Computed values

bismuthinite (Bi2S3) in Pnma by vdW-DF-cx => elastic stiffness constant C33 72.3 GPa, elastic stiffness constant C44 34.9 GPa, elastic stiffness constant C66 13.1 GPa
RTP in Pna21 by r2SCAN => elastic stiffness constant C33 171 GPa, elastic stiffness constant C44 57.8 GPa, elastic stiffness constant C66 48.0 GPa
gamma-titanium monoaluminide in P4/mmm by r²SCAN+rVV10 => elastic stiffness constant C33 172 GPa, elastic stiffness constant C44 126 GPa, elastic stiffness constant C66 49.4 GPa
spodumene (AlLiSi2O6) by BLYP => elastic stiffness constant C33 245 GPa, elastic stiffness constant C44 92.7 GPa, elastic stiffness constant C66 49.2 GPa
sylvite (muriate of potash) by r²SCAN+D3 => elastic stiffness constant C33 51.5 GPa, elastic stiffness constant C44 6.3 GPa, elastic stiffness constant C66 6.3 GPa; vs observed: C44 = 6.27 GPa (single crystal, 298 K, adiabatic)
rock-salt columbium carbide in Fm-3m by optB86b-vdW => elastic stiffness constant C33 691 GPa, elastic stiffness constant C44 171 GPa, elastic stiffness constant C66 171 GPa; vs observed: C44 = 150 GPa (rock salt, single crystal)
tetragonal moly disilicide by revPBE => elastic stiffness constant C33 484 GPa, elastic stiffness constant C44 191 GPa, elastic stiffness constant C66 185 GPa; vs observed: C33 = 514.5 GPa, C44 = 204.2 GPa, C66 = 193.6 GPa
chalcopyrite zinc germanium diarsenide by HSE06+D3 => elastic stiffness constant C33 116 GPa, elastic stiffness constant C44 59.8 GPa, elastic stiffness constant C66 58.2 GPa
periclase (magnesium monoxide) by r²SCAN+rVV10 => elastic stiffness constant C33 321 GPa, elastic stiffness constant C44 157 GPa, elastic stiffness constant C66 157 GPa; vs observed: C44 = 156 GPa (cubic, single crystal, 298 K)
pyrite-type PtSb2 in Pa-3 by vdW-DF2 => elastic stiffness constant C33 146 GPa, elastic stiffness constant C44 29.3 GPa, elastic stiffness constant C66 29.3 GPa; vs observed: C44 = 59 GPa (pyrite, single crystal, 298 K, ultrasonic pulse-echo)
AlB2-type hafnium diboride by revPBE => elastic stiffness constant C33 430 GPa, elastic stiffness constant C44 249 GPa, elastic stiffness constant C66 258 GPa
rhombohedral Bi2Se3 in R-3m by PBE+D3 => elastic stiffness constant C33 42.8 GPa, elastic stiffness constant C44 26.8 GPa, elastic stiffness constant C66 31.2 GPa
CuSe3Br in Pmna by PBE0 => elastic stiffness constant C33 43.6 GPa, elastic stiffness constant C44 12.4 GPa, elastic stiffness constant C66 5.5 GPa
NZP-type RbTi2P3O12 by r²SCAN+D4 => elastic stiffness constant C33 243 GPa, elastic stiffness constant C44 87.0 GPa, elastic stiffness constant C66 52.6 GPa
rock-salt potassium fluoride by BLYP => elastic stiffness constant C33 56.8 GPa, elastic stiffness constant C44 14.2 GPa, elastic stiffness constant C66 14.2 GPa; vs observed: C44 = 12.5 GPa (single crystal, 300 K)
BIBO (BIBO) by r²SCAN+rVV10 => elastic stiffness constant C33 138 GPa, elastic stiffness constant C44 21.2 GPa, elastic stiffness constant C66 77.7 GPa
spinel zinc iron oxide by r²SCAN+U => elastic stiffness constant C33 255 GPa, elastic stiffness constant C44 94.9 GPa, elastic stiffness constant C66 94.9 GPa; vs observed: C44 = 75.9 GPa (single crystal, 0 K, ultrasound velocity)
B1 sodium bromide by rVV10 => elastic stiffness constant C33 50.1 GPa, elastic stiffness constant C44 9.8 GPa, elastic stiffness constant C66 9.8 GPa; vs observed: C44 = 9.96 GPa (cubic, single crystal, 298 K)
zinc-blende boron nitride by PBE0 => elastic stiffness constant C33 841 GPa, elastic stiffness constant C44 482 GPa, elastic stiffness constant C66 482 GPa; vs observed: C44 = 480 GPa
rock-salt cerium monosulfide by revPBE => elastic stiffness constant C33 202 GPa, elastic stiffness constant C44 30.1 GPa, elastic stiffness constant C66 30.1 GPa
Th3P4-type La3S4 by r²SCAN+D3 => elastic stiffness constant C33 124 GPa, elastic stiffness constant C44 32.1 GPa, elastic stiffness constant C66 32.1 GPa
Lu2O3 in Ia-3 by BEEF-vdW => elastic stiffness constant C33 224 GPa, elastic stiffness constant C44 76.1 GPa, elastic stiffness constant C66 76.1 GPa
AlB2-type scandium diboride by r²SCAN+rVV10 => elastic stiffness constant C33 400 GPa, elastic stiffness constant C44 192 GPa, elastic stiffness constant C66 236 GPa
MnWO4 in P2/c by revTPSS => elastic stiffness constant C33 263 GPa, elastic stiffness constant C44 65.9 GPa, elastic stiffness constant C66 43.2 GPa
AlB2-type chromium diboride in P6/mmm by LDA => elastic stiffness constant C33 400 GPa, elastic stiffness constant C44 195 GPa, elastic stiffness constant C66 186 GPa; vs observed: C33 = 343.3 GPa (single crystal, 300 K, rectangular parallelepiped resonance), C44 = 143.1 GPa (single crystal, 300 K, rectangular parallelepiped resonance), C66 = 233.2 GPa (single crystal, 300 K, rectangular parallelepiped resonance)
rock-salt yttrium monosulphide by MS2 => elastic stiffness constant C33 250 GPa, elastic stiffness constant C44 24.1 GPa, elastic stiffness constant C66 24.1 GPa; vs observed: C44 = 30 GPa
dioptase (CuSiO3·H2O) by r²SCAN+rVV10 => elastic stiffness constant C33 178 GPa, elastic stiffness constant C44 43.5 GPa, elastic stiffness constant C66 42.6 GPa
fcc gold by PBE => elastic stiffness constant C33 155 GPa, elastic stiffness constant C44 26.4 GPa, elastic stiffness constant C66 26.4 GPa; vs observed: C44 = 42 GPa (fcc)
zircon terbium orthovanadate by HSEsol => elastic stiffness constant C33 351 GPa, elastic stiffness constant C44 50.4 GPa, elastic stiffness constant C66 17.0 GPa; vs observed: C66 = 13.1 GPa
Al2Mg3Si3O12 in Ia-3d by RPBE => elastic stiffness constant C33 248 GPa, elastic stiffness constant C44 75.2 GPa, elastic stiffness constant C66 75.2 GPa; vs observed: C44 = 91.6 GPa (pyrope, garnet, single crystal, 298 K)
europium hexaboride in Pm-3m by r²SCANh => elastic stiffness constant C33 454 GPa, elastic stiffness constant C44 75.4 GPa, elastic stiffness constant C66 75.4 GPa; vs observed: C44 = 60 GPa (single crystal, 200 K, ultrasonic)
rock-salt LaTe in Fm-3m by LDA => elastic stiffness constant C33 173 GPa, elastic stiffness constant C44 8.2 GPa, elastic stiffness constant C66 8.2 GPa